Simulation summary

Crystal, Space group, Case, Theory, Remark, Result, experimental value
SnCd₂SSe₂, P3̄m1, -, mBEEF, -, formation energy per atom -0.45 eV/atom, -
Mg₄CsSbAs₂, P4/mmm, "(100) biaxial strain, ε = +1%", rSCAN, -, calculated band gap Eg 1.36 eV, -
Au3VSSe3, R3m, -, HSE06, -, bulk modulus B0 34 GPa, -
Ga6AlNSb6, Imm2, -, PBEsol, -, formation energy per atom -0.07 eV/atom, -
CdNi₃, I4/mmm, spin polarization neglected, BEEF-vdW, -, density of states within about 0.4 eV of the Fermi energy 1.519 states/eV per atom, -
zircon VGdO₄, -, "(100) biaxial strain, ε = -0.75%", PBEsol, -, volume 13.4 Å³ per atom, unstrained VGdO4 (I41/amd): volume = 13.63 Å³/atom (diffraction)
rhombohedral MoLu₆O₁₂, -, -1% uniaxial deformation along [0001], PBEsol, doubtful, hole conductivity effective mass (directional harmonic mean) 2.016 m₀, -
AlGa₃NP₃, Pmm2, -, PET-OMat-S (machine-learned potential), -, θD from the mean sound velocity 478.1 K, -